Computed values

Task: estimate the r2SCAN meta-GGA result for NaHSe (#5).
Answer: mean atomic volume 25 Å³ per atom

Q: What does DFT (PBEsol) give for InHCl (#139) (at a pressure of 4 GPa) (remark: doubtful: two programs disagree under PBEsol)?
A: The mean atomic volume is 19 Å³ per atom.

Q: What does BLYP give for Sn4S7Te (R3m)?
A: The mean atomic volume is 28 Å³ per atom.

Q: What does r2SCAN+SOC give for TaN (tantalum nitride) (#189) (at a pressure of 6 GPa)?
A: The mean atomic volume is 11 Å³ per atom.
When TaN (P-62m) at ambient pressure is measured, the volume is 11.34 Å³/atom (diffraction).

Task: estimate the r2SCAN meta-GGA result for intermetallic WTi (#227).
Answer: mean atomic volume 16 Å³ per atom

Q: What does MS-B86bl give for intermetallic TiNiCuAl (#216)?
A: The mean atomic volume is 13 Å³ per atom.

Q: What does r2SCAN meta-GGA give for PbZnSeTe (P3m1)?
A: The mean atomic volume is 33 Å³ per atom.

Task: estimate the r2SCAN meta-GGA result for SrTiPt (P4/nmm).
Answer: mean atomic volume 25 Å³ per atom

Q: What does SevenNet-0 (machine-learned potential) give for Al2Ga4PSb5 (#156)?
A: The mean atomic volume is 29 Å³ per atom.

Q: What does DFT (PBEsol) give for Nb4B2SnTe (#187) (uniaxial strain ∥ [11-20]: +1.2%)?
A: The mean atomic volume is 16 Å³ per atom.

Q: What does DFT (PBEsol) give for intermetallic CaMgLa2 (#25)?
A: The mean atomic volume is 32 Å³ per atom.

Q: What does HSE06 hybrid DFT give for Sn4SSe2Te (#65)?
A: The mean atomic volume is 28 Å³ per atom.